Task: estimate the AM05 result for PtAl in Pm-3m (on the lattice of NiAl).
Answer: DOS within ~0.2 eV of EF 0.305 states/eV per atom

Task: estimate the AM05 result for hexagonal WP in P-6m2 (under 10 GPa).
Answer: cell volume per atom 13.6 Å^3/atom
In the lab, WP (Pnma) at ambient pressure shows a volume of 14.39 Å³/atom (diffraction).

Q: What does PET-OMat-S (machine-learned potential) give for hexagonal Li6NSb in P-6m2?
A: The E_f is -0.31 eV per atom.

Q: What does DFT-PBE give for rhombohedral InGaAsSb in R3m?
A: The E_f is -0.13 eV per atom.